First-principles data

* FePtNi$_{6}$ (#123), +3% uniaxial strain along [110]: r2SCAN meta-GGA total magnetic moment per atom 1.00 μ_B/atom
* Fe$_{4}$Co$_{3}$Pd (#229): r2SCAN+rVV10 total magnetic moment per atom 2.28 μ_B/atom
* ScVBr$_{6}$ (#162), +1% uniaxial strain along [1-100]: rVV10 total magnetic moment per atom 0.25 μ_B/atom
* NaLiMn2S4 (Pm), -4.5% biaxial strain in the (001) plane, other dimensions held: DFT (PBE) total magnetic moment per atom 1.00 μ_B/atom
* VBr3 (R-3): rev-vdW-DF2 total magnetic moment per atom 0.50 μ_B/atom
* KBa$_{2}$V$_{2}$O$_{7}$ (#107): r2SCAN meta-GGA total magnetic moment per atom 0.08 μ_B/atom
* ReAu$_{2}$Cl$_{6}$ (#148): optB86b-vdW (remark: not the ground state) total magnetic moment per atom 0.33 μ_B/atom
* L12 MnNi3 (Pm-3m): DFT (PBEsol) total magnetic moment per atom 1.13 μ_B/atom [measured: saturation moment per atom = 1.02 μB (atomically ordered)]
* spinel ZnCr2S4 (Fd-3m), -0.5% uniaxial strain along [001]: DFT (PBE) total magnetic moment per atom 0.86 μ_B/atom [measured: unstrained ZnCr2S4 (Fd-3m): saturation moment per atom = 0.8571 μB (single crystal, in a saturating field, 1.5 K, pulsed-field magnetisation)]
* K$_{2}$NiO$_{2}$ (#139), -1.2% biaxial strain in the (001) plane: PW91 total magnetic moment per atom 0.40 μ_B/atom
* magnesiochromite (MgCr$_{2}$O$_{4}$): r2SCAN meta-GGA (remark: not the ground state) total magnetic moment per atom 0.86 μ_B/atom
* O3-NaCrO$_{2}$, on the lattice of NaNiO2: DFT (PBEsol) total magnetic moment per atom 0.75 μ_B/atom
* MnNbSe$_{4}$ (#187): DFT (PBE) total magnetic moment per atom 0.46 μ_B/atom
* Fe3Co3Zn2C2 (P4mm), -1% biaxial strain in the (001) plane: DFT (PBEsol) total magnetic moment per atom 0.51 μ_B/atom
* ZrCr4N5 (I4/mmm), on the lattice of ZrTi4N5: DFT-LDA total magnetic moment per atom 0.76 μ_B/atom
* Gd$_{3}$Cu$_{2}$Ga$_{7}$ (#166): PBE+U total magnetic moment per atom 1.82 μ_B/atom
* Zr$_{3}$VN$_{4}$ (#221), +1% biaxial strain in the (001) plane: LAK total magnetic moment per atom 0.00 μ_B/atom
* NiPd (P4mm): DFT (PBEsol) total magnetic moment per atom 0.49 μ_B/atom
* VMoSSeTe$_{2}$ (#156): WC total magnetic moment per atom 0.12 μ_B/atom
* CoFe (#221): DFT (PBE) total magnetic moment per atom 2.26 μ_B/atom [measured: saturation moment per atom = 2.5 μB (0 K)]
* Nb2FeCo3 (P63/mmc): r2SCAN meta-GGA total magnetic moment per atom 1.23 μ_B/atom
* Heusler TiCo$_{2}$Sn, +2% uniaxial strain along [110]: DFT (PBEsol) total magnetic moment per atom 0.50 μ_B/atom [measured: unstrained TiCo2Sn (Fm-3m): saturation moment per atom = 0.5 μB (low temperature compared to Tc, SQUID magnetometry)]
* BaFe$_{2}$P$_{2}$O$_{8}$ (#2), +2.4% uniaxial strain along [010]: LDA+U total magnetic moment per atom 0.62 μ_B/atom
* HfCo5NiGe6 (Cmm2), +2.25% uniaxial strain along [100]: DFT (PBEsol) total magnetic moment per atom 0.04 μ_B/atom
* Ni2PtPd (C2/m): DFT (PBEsol) total magnetic moment per atom 0.51 μ_B/atom
* CrCdSTe (#156): revPBE total magnetic moment per atom 0.88 μ_B/atom
* PVSe$_{4}$ (#187): PW91 total magnetic moment per atom 0.15 μ_B/atom
* FeTaO$_{2}$Se$_{2}$ (#10), +0.75% uniaxial strain along [001]: DFT (PBEsol) total magnetic moment per atom 0.00 μ_B/atom
* Fe$_{5}$Co$_{4}$Pd (#123), -2% biaxial strain in the (001) plane: vdW-DF-C09 total magnetic moment per atom 2.09 μ_B/atom
* Cr2OSBr2 (Pmm2): SCAN total magnetic moment per atom 1.00 μ_B/atom
* HfCrNi$_{2}$B$_{2}$ (#189): DFT (PBE) total magnetic moment per atom 0.19 μ_B/atom
* MnBi$_{2}$Se$_{4}$, nanosheet: DFT-LDA total magnetic moment per atom 0.71 μ_B/atom